Computed values

compound & space group & system & method & remark & result & experiment \\
\hline
YNi2Cu4 & - & (101) film, about 8 Å thick (on the ordered crystal's own axes), with Au for the outermost Cu & HSE03 & - & calculated band gap 0.0 eV & - \\
MgNb₂Ir₂ intermetallic & P4/mbm, No. 127 & substitutional Ta on the Nb site (Ta_Nb), 1 out of 12 & r²SCAN & - & unit-cell parameter a 7.651 Å; lattice parameter c 2.956 Å; average distance from the dopant site to its 12 nearest neighbors 2.910 Å; lattice volume change on a per-atom basis -0.005 % & - \\
Cd₄S₃Te & Cm, No. 8 & - & r²SCAN & - & mean atomic volume 28 Å³ per atom & - \\
Rb₂Na₃Br₅ (rubidium sodium bromide) & C2/m, No. 12 & (010) surface plane, slab thickness = 4.5 Å & r²SCAN & - & calculated E_g (direct) 4.881 eV & - \\
Zn₂CdSTeSe & Cm, No. 8 & - & r2SCANh & - & calculated band gap 1.9 eV & - \\
Cs₃KAu₂P₂ (cesium potassium gold phosphide) & Pm, No. 6 & - & HSE & - & mean atomic volume 34 Å³ per atom & - \\
Ga₄In₂As₅Sb & Pm, No. 6 & substitutional Sn on the Ga site (Sn_Ga) (site 1 of 4), 1 out of 8 & TM & doubtful: it includes the strain energy of another functional's geometry & substitutional energy 0.7 eV & - \\
wurtzite magnesium telluride & P6₃mc, No. 186 & substitutional Li on the Mg site (Li_Mg), 25% Li doping & GGA-PBEsol & - & unit-cell parameter a 4.419 Å; lattice parameter c 7.756 Å; average distance from the dopant site to its 4 nearest neighbors 2.809 Å; lattice volume change on a per-atom basis -1.865 % & - \\
Ca₂SnS₄ (calcium tin sulfide) & Pbam, No. 55 & - & r²SCAN & - & mean atomic volume 23 Å³ per atom & - \\
NbTi₅C₆ (niobium titanium carbide) & P2/m, No. 10 & substitutional N on the C site (N_C) (site 2 of 4), 1 out of 24 & HSE & - & density of states within about 0.4 eV of the Fermi energy 0.172 states/eV per atom & - \\
MgRuCoSi (magnesium ruthenium cobalt silicide) & F-43m, No. 216 & (110) surface plane, slab thickness = 6.2 Å & HSE & - & work function Φ 4.1 eV & - \\
MgCuAs (magnesium copper arsenide) & P3m1, No. 156 & neutral Cu vacancy defect (Vac_Cu) (10-fold site), supercell size: 54 atoms & HSE12s & doubtful: the average over energy may be far from the value at the Fermi level itself, and can even change the other way & density of states within about 0.4 eV of the Fermi energy 0.053 states/eV per atom & - \\
CaNi₄O₈ (calcium nickel oxide) & R-3m, No. 166 & substitutional N on the O site (N_O) (site 1 of 2), 1 out of 16 & GGA-PBEsol & - & substitutional energy 2.7 eV & - \\
Cu3Ga3S2O4 & P-1 & - & r²SCAN & - & conduction-band effective mass 0.34 m0 & - \\
MnNiSTe & R3m & sheet, 1 layer & rVV10 & - & formation energy from the elements -0.2 eV atom⁻¹ & - \\
Ag2AuNTe4 & P-421m & - & vdW-DF3-opt1 & - & formation energy from the elements 0.4 eV atom⁻¹ & - \\
Mg₃HfTi₂Pd₆ intermetallic & Cmmm, No. 65 & - & HSE & - & calculated band gap 0.0 eV & - \\
TiPtNiZn intermetallic & I-4m2, No. 119 & neutral Pt vacancy defect (Vac_Pt), supercell size: 32 atoms & r²SCAN & doubtful: the average over energy may be far from the value at the Fermi level itself, and can even change the other way & density of states within about 0.4 eV of the Fermi energy 0.503 states/eV per atom & - \\
HgCd₄STe₄ & R3m, No. 160 & substitutional P on the S site (P_S), 1 out of 4 & r²SCAN & - & unit-cell parameter a 4.524 Å; lattice parameter c 56.09 Å; average distance from the dopant site to its 4 nearest neighbors 2.548 Å; lattice volume change on a per-atom basis -0.216 % & - \\
YMnNiGe₂ (yttrium manganese nickel germanide) & I-4m2, No. 119 & - & r²SCAN & - & unit-cell parameter a 4.026 Å; lattice parameter c 10.44 Å; mass density 6.822 g/cc; mean nearest-neighbor separation 2.569 Å; shortest interatomic distance 2.435 Å & - \\
Th₂Al₂C₃ (thorium aluminum carbide) & Pnnm, No. 58 & (010) surface plane, slab thickness = 17.3 Å & HSE & - & work function Φ 3.0 eV & - \\
PbLiNaGeCl₆ & R3, No. 146 & - & GGA-PBEsol & - & stiffness matrix element C33 20.56 GPa; stiffness matrix element C44 8.39 GPa; highest zone-center phonon frequency of the computed cell 257.6 cm-1; excess enthalpy over a mechanical mixture of R3 Li₂PbGeCl₆ and R3 Na₂PbGeCl₆ 6.566 meV per atom; ν_H 0.325; longitudinal sound velocity v_l (polycrystalline) 2.706 km s⁻¹ & - \\
ilmenite-type zinc metastannate(11-20) & R-3, No. 148 & slab thickness = 10.6 Å & r²SCAN & doubtful: the cell isn't fully relaxed & calculated band gap 1.9 eV & bulk ZnSnO3 (R-3): band gap = 3.7 eV (powder, optical absorption) \\
KCuS & P63/mmc & neutral Cu-on-S antisite, 24-atom cell, from the pure elements & r2SCAN+D3(BJ) & - & defect formation enthalpy ΔH_f 5.0 eV & - \\
scandium monotelluride (ScTe) & P6₃/mmc, No. 194 & substitutional W on the Sc site (W_Sc), 25% W doping & GGA-PBEsol & - & density of states within about 0.4 eV of the Fermi energy 0.700 states/eV per atom & - \\
HfScNbB6 & P-6m2 & - & BLYP & - & mean atomic volume 10 Å³ per atom & - \\
V₂W₂S₅Te₃ & P3m1, No. 156 & neutral W vacancy defect (Va_W) (next to 6 Te), 36-atom cell, chemical potentials of the pure elements & SevenNet-l3i5 (machine-learned potential) & doubtful: it includes the strain energy of another functional's geometry & defect formation enthalpy ΔH_f 1.0 eV & - \\
trirutile-type lithium hexafluorogermanate & - & - & r2SCAN+rVV10 & - & mean atomic volume 10 Å³ per atom & Li2GeF6 (P321): volume = 10.48 Å³/atom (diffraction) \\
wurtzite-derived Mg₂PN₃ & - & substitutional Sb on the Mg site (Sb_Mg), 6.25% Sb doping & DD-RSH-CAM & - & calculated maximum bandgap in the neighbourhood of the Fermi energy 2.403 eV; calculated energy gap between occupied and unoccupied states 2.403 eV; total spin magnetic moment of the cell 1 Bohr magnetons; maximum site-projected spin moment 0.172 Bohr magnetons & undoped Mg2PN3 (Cmc21): optical gap = 5.0 eV (at an unstated temperature, by diffuse reflectance spectroscopy) \\
KSb₄F₁₃ & I-4, No. 82 & neutral Sb vacancy defect (Vac_Sb), supercell size: 36 atoms & HSE & - & calculated maximum bandgap in the neighbourhood of the Fermi energy 2.393 eV; calculated energy gap between occupied and unoccupied states 2.198 eV; total spin magnetic moment of the cell 1 Bohr magnetons; maximum site-projected spin moment 0.174 Bohr magnetons & - \\
LuLa₃Te₂SeS & Pm, No. 6 & - & r²SCAN & - & density of states within about 0.4 eV of the Fermi energy 0.471 states/eV per atom; modulus of rigidity (Hill average) 33.50 GPa; Hill-averaged Young's modulus 86.30 GPa; excess enthalpy over a mechanical mixture of P2/m La₄Te₂SeS and P2/m Lu₄Te₂SeS 11.90 meV per atom; ν_H 0.288; longitudinal sound velocity v_l (polycrystalline) 4.043 km s⁻¹ & - \\
Ta5Pt & C2/m & (100) surface, 9.6 Å film & r²SCAN & doubtful: the cells may differ in a second way, such as a distortion that only some of them made, so their differences needn't come from the stated change & density of states within about 0.2 eV of the Fermi energy 1.075 states/eV per atom & - \\